According to optB86b-vdW, cobaltous fluoride (CoF₂) (P4₂/mnm, No. 136) has an isotropic shear modulus of 30.8 GPa, an aggregate Young's modulus of 84.6 GPa, a Poisson coefficient ν in the isotropic approximation of 0.373, an elastic tensor component C11 of 122 GPa, an elastic tensor component C12 of 108 GPa and an elastic tensor component C13 of 90.4 GPa. In experiments on it, the shear modulus is 39.2 GPa (single crystal, Voigt-Reuss-Hill average of measured single-crystal constants) and the Poisson's ratio is 0.347 (rutile, 298 K, Hill average from single-crystal elastic constants, ultrasonic pulse). At the r2SCAN+D4 level, NaCl-type potassium bromide shows a B_0 of 17 GPa. In the lab, KBr (Fm-3m) shows a bulk modulus of 14.8 GPa (rocksalt, 293 K). According to HSE06, ilmenite-type nickel titanium trioxide (structure optimized with r2SCAN+U) (remark: on the structure from r²SCAN+U, of the electrons alone, at long wavelengths) has an optical index n of 2.27 and a Δn of 0.151. According to r2SCAN+D3, rock-salt rubidium bromide (Fm-3m, No. 225) has a low-frequency dielectric constant of 4.6. In experiments on it, the static permittivity is 4.9 (NaCl structure, 298 K). At the r2SCAN0 level, α-SrSiO3 (C2/c) shows a formation enthalpy of -3.32 eV atom⁻¹. Experimentally, SrSiO3 (C2/c) has a formation enthalpy of -1633.9 kJ/mol (298 K). At the RPBE level, LaPd₂As₂ (I4/mmm, No. 139) shows a longitudinal elastic wave velocity of 4.12 km s⁻¹, a transverse elastic wave velocity of 2.03 km s⁻¹ and a θ_Debye of 247 K. Measurements on it find a Debye temperature of 261 K (ThCr2Si2 type, collapsed tetragonal, calorimetric). At the PBE level, α-stannous selenide (Pnma, No. 62) shows an isotropic shear modulus of 14.6 GPa, an aggregate Young's modulus of 36.2 GPa, a Poisson coefficient ν in the isotropic approximation of 0.239, an elastic tensor component C11 of 39.5 GPa, an elastic tensor component C12 of 6.8 GPa and an elastic tensor component C13 of 11.4 GPa. Measurements on it find a shear modulus of 9.7 GPa (ultrasonic pulse echo), a Young's modulus of 39 GPa (α) and a Poisson's ratio of 0.22 (α). At the LDA level, TbVO4 (I41/amd) (remark: 4f levels left out) shows a calculated E_g of 2.93 eV. According to r2SCAN+D4, silver pyrovanadate (Ag₄V₂O₇) (Pbca, No. 61) has a formation enthalpy of -1.50 eV atom⁻¹. According to optB86b-vdW, Ba₄Ga₄SnSe₁₂ (P-42₁c, No. 114) has an a-axis length of 13.705 Å and a lattice parameter c of 6.471 Å. Measurements on Ba4Ga4SnSe12 (P-421c) find a = 13.607, c = 6.51 Å (153 K, diffraction). According to r2SCAN0, chalcostibite CuSbS2 (Pnma) (on the r2SCAN+rVV10 structure) has a calculated E_g of 2.45 eV. In experiments on it, the optical gap is 1.4 eV (taken as an indirect edge, at an unstated temperature, by diffuse reflectance, on a powder). At the evGW0 level, P-phase NaNbO3 (Pbcm) (on the r2SCAN structure) shows a calculated E_g of 4.43 eV. Experimentally, NaNbO3 (Pbcm) has an optical gap of 3.5 eV (at an unstated temperature, by electron energy-loss spectroscopy, on a polycrystal).